r2SCAN predicts that neodymium ruthenium phosphide (Nd<sub>5</sub>Ru<sub>19</sub>P<sub>12</sub>) (space group No. 189) has a bulk modulus of 215 GPa.
HSE06 gives BaSnTeO<sub>6</sub> (space group No. 149) a calculated least direct gap of 4.65 eV.
r2SCAN gives LuPt (space group Pnma) a density of 14.79 g/cm³, a cohesive energy of 6.36 eV/atom and a states at Fermi level of 0.52 per eV per atom.
HSE06 gives Ca2BiMnO6 (space group P-1) a calculated band gap of 1.94 eV.
r2SCAN gives a (101) slab of CaB<sub>2</sub>C<sub>2</sub> (space group No. 140) a surface energy of 1.49 J/m².
self-consistent phonons (a learned potential corrected by r²SCAN, on DFT's structure as the potential relaxed it when warm) gives sodium strontium yttrium hydride (NaSrYH<sub>6</sub>) (space group No. 143) (temperature: 600) a lowest static frequency in the superlattice at 600 K by SCPH in a potential corrected to r2SCAN of 16 cm⁻¹, a static frequency of the softest mode that doubles the cell at 600 K by SCPH in a potential corrected to r2SCAN of 22 cm⁻¹, a static frequency of the lowest optical mode at Γ at 600 K by SCPH in a potential corrected to r2SCAN of 16 cm⁻¹, a static frequency of the lowest optical mode at Γ, if it's polar, at 600 K by SCPH in a potential corrected to r2SCAN of 16 cm⁻¹, an anharmonicity σ, with zero-point motion, at 600 K by SCPH in a potential corrected to r2SCAN of 0.41 and a vibrational free energy at 600 K by SCPH in a potential corrected to r2SCAN of 36.3 meV per atom.
r2SCAN gives double perovskite barium magnesium tungstate a volume of 13.3 Å³ per atom. Experiment gives it a volume of 13.32 Å³/atom (diffraction).
r²SCAN+rVV10 predicts that Ag₃Tm₂KSe₅ (space group Cmcm) has a formation energy of -1.28 eV per atom.
PBEsol predicts that niobium cobalt boride (NbCoB<sub>2</sub>) (space group No. 62) has a formation energy of -0.70 eV per atom.
r2SCAN gives a (11-21) slab of lanthanum cobalt boride (LaCo<sub>4</sub>B) (space group No. 191) a surface energy of 1.79 J/m².
r2SCAN predicts that Bi5Ru2O12 (space group C2/m) has a magnetic moment of 0.00 μB per atom.
G0W0@r²SCAN (with r²SCAN's spin-orbit coupling added) predicts that barium zinc selenide (Ba<sub>2</sub>ZnSe<sub>3</sub>) (space group No. 62) has a calculated least direct gap by G0W0 with spin-orbit coupling of 3.10 eV and a calculated excess of the least direct gap over the band gap by G0W0 with spin-orbit coupling of 0.00 eV.